When W$_2$MoCrN$_4$ (Cm) (-0.75% biaxial strain in the (100) plane) is calculated with GGA-PBE (remark: doubtful), the calculated band gap is 0.00 eV.
When BaAl$_2$TiO$_6$ (R32) is calculated with r2SCAN+D3(BJ)-ATM, the formation energy is -2.98 eV/atom.
We ran GGA-PBE on Ta$_3$Ru$_3$Ge$_2$Si (P$\bar{6}$) and found that its calculated band gap is 0.00 eV.
We ran GGA-PBEsol on Ti2Nb3CrN6 (P3m1) (+2% uniaxial strain along [11-20], other dimensions held) and found that its density of states within about 0.4 eV of the Fermi level is 0.442 states/eV per atom, its spin polarisation near the Fermi level is -0.79 %, its largest spin moment on one atom is 2.236 μB, its energy relative to the unstrained cell is 6.069 meV/atom and its uniaxial stress, positive in tension is 10.00 GPa.
When CaTlGaN2 (Cm) is calculated with GGA-PBEsol, the hole mass (harmonic mean over directions) is 0.428 m_e.
We ran LDA on HfTa$_2$TiSi$_4$ (Pmm2) and found that its formation energy is -0.41 eV/atom.
When Sr$_2$CaTi$_3$O$_9$ (Cmmm) is calculated with LDA, the lattice constant a is 5.439 Å, the lattice constant b is 16.30 Å, the lattice constant c is 3.845 Å, the density is 4.899 g/cm³, the mean distance to the nearest neighbour is 2.076 Å and the shortest distance from Ca to its first shell of neighbours is 2.676 Å.
When a sheet of HfSn$_2$SSe$_5$ (+0.5% uniaxial strain along a shortest lattice vector) is calculated with HSE06@PBE, the calculated smallest direct gap is 1.496 eV.
We ran rev-vdW-DF2 on Li$_3$Ga (Fm$\bar{3}$m) (+1% uniaxial strain along [111], other dimensions held) and found that its density of states within about 0.2 eV of the Fermi level is 0.403 states/eV per atom and its mean Fermi velocity is 8.019 10⁵ m/s.
We ran LDA on WMoS2Te2 (P-6m2) and found that its formation energy is -0.54 eV/atom.
We ran r2SCAN+rVV10 on ReMo<sub>2</sub>NbS<sub>8</sub> (Imm2) and found that its calculated smallest direct gap is 1.612 eV.
We ran GGA-PBEsol on AlB2-type HfB2 (P6/mmm) (at 8 GPa) and found that its volume is 9.5 Å³/atom. As measured, HfB2 (P6/mmm) at ambient pressure has a volume of 9.90 Å³/atom (diffraction).
We ran PET-MAD-S 1.6 (machine-learned potential) on InGa$_3$Al$_2$P$_6$ (Cm) and found that its elastic Debye temperature is 417.9 K.
When Ag$_3$In$_3$Bi$_2$ (Pm) is calculated with GGA-PBEsol, the volume is 23.8 Å³/atom.
We ran PBEsol+U on Pb3ZrTi2O9 (Pmm2) and found that its calculated band gap is 2.36 eV.
We ran GGA-PBEsol on Ba$_2$GaTaO$_6$ (P4/mmm) (-1.2% biaxial strain in the (100) plane) and found that its lowest optical phonon at the zone centre (negative if imaginary) is 62.16 cm⁻¹.
When bcc Fe is calculated with GGA-PBEsol, the elastic constant C12 is 174.8 GPa, the elastic constant C44 is 124.6 GPa, the largest spin moment on one atom is 2.102 μB, the Poisson's ratio (Hill average) is 0.303, the longitudinal speed of sound in a polycrystal is 6.511 km/s and the transverse speed of sound in a polycrystal is 3.463 km/s. Measurements on it find a C12 of 136 GPa (bcc, single crystal, 300 K, adiabatic), a C44 of 118 GPa (single crystal, 300 K), an ordered moment of 2.2 μB (for Fe, by neutron scattering), a Poisson's ratio of 0.293 (293 K, soft), a longitudinal speed of sound of 5950 m/s, or 5.95 km/s (polycrystal, electrolytic) and a transverse speed of sound of 3.23 km/s (293 K, isotropic solid).
We ran EAM (force field) on TaWAl10 (P312) (+2.4% uniaxial strain along [11-20]) and found that its energy relative to the unstrained cell is 1.454 meV/atom and its uniaxial stress, positive in tension is 1.047 GPa.
When Sr$_2$ZrOsO$_6$ (P4/mmm) is calculated with MACE-MPA-0 (machine-learned potential), the lowest optical phonon at the zone centre (negative if imaginary) is -55.01 cm⁻¹.
We ran PET-OMat-S (machine-learned potential) on PtSn4 (Ccce) (+1% biaxial strain in the (001) plane) and found that its volume is 25.1 Å³/atom. As measured, unstrained PtSn4 (Ccce) has a volume of 23.39 Å³/atom (diffraction).
When InGaAlP$_3$ (P3m1) is calculated with GGA-PBE, the calculated band gap is 1.20 eV.
We ran LDA on Mg$_2$Zn$_3$O$_5$ (Imm2) (-1.5% biaxial strain in the (001) plane) and found that its electron effective mass is 0.25 m_e.
When Ag$_3$PO$_4$ (C2/c) (on the lattice of Ag3VO4) is calculated with mBJ, the calculated smallest direct gap is 2.246 eV.
We ran GGA-PBEsol on Mg3Sb2 (P-3m1) (-2.25% biaxial strain in the (0001) plane, other dimensions held) and found that its calculated smallest direct gap is 1.351 eV.